Calculated properties

CrPb$_4$ intermetallic (space group Im-3m, cubic)
functional: PBEsol+SOC
remark: not the ground state
magnetic moment: 0.65 μB per atom

europium nickel germanide EuNiGe$_3$ (space group I4mm, tetragonal)
functional: r²SCAN
magnetic moment: 1.36 μB per atom
expt.: saturation moment per atom 1.4 μB (BaNiSn3-type tetragonal, single crystal, in a saturating field, 1.8 K, single-crystal magnetisation)

dysprosium vanadium oxide DyV$_2$O$_6$ (space group P-31m, trigonal)
functional: TASK
magnetic moment: 0.44 μB per atom

Rh$_3$CuNi$_4$ intermetallic (space group P4/mmm, tetragonal), using the Rh$_3$CuAl$_4$ cell parameters
functional: LDA
magnetic moment: 0.00 μB per atom

iron cobalt palladium nitride FeCo$_2$PdN (space group P4/mmm, tetragonal), +3.38% [110]/[001] shear strain
functional: HSE12s
magnetic moment: 1.44 μB per atom

quaternary Heusler MnCoNiSn
functional: GGA-PBEsol
magnetic moment: 1.19 μB per atom
expt.: saturation moment per atom 1.2 μB (5 K, magnetisation isotherm to 50 kOe)

cobalt manganese boride CoMn$_3$B$_2$ (space group Fmm2, orthorhombic), using the PdMn$_3$B$_2$ cell parameters
functional: optB86b-vdW
magnetic moment: 1.28 μB per atom

ε-tricobalt nitride, -2.25% (11-20) biaxial strain, out-of-plane dimension fixed
functional: AM05
magnetic moment: 0.54 μB per atom

TiMn$_2$Ga intermetallic (space group Fm-3m, cubic), +2.4% (001) biaxial strain, out-of-plane dimension fixed
functional: r2SCAN+rVV10
remark: doubtful
magnetic moment: 1.24 μB per atom

GaPV$_2$O$_8$ (space group C2/m, monoclinic)
functional: PBEsol+SOC
magnetic moment: 0.17 μB per atom

bismuth chromium indium oxide Bi$_2$CrInO$_6$ (space group R3, rhombohedral)
functional: HSE
magnetic moment: 0.30 μB per atom

rubidium iron selenide RbFeSe$_2$ (space group I-4m2, tetragonal)
functional: WC
remark: not the ground state
magnetic moment: 0.59 μB per atom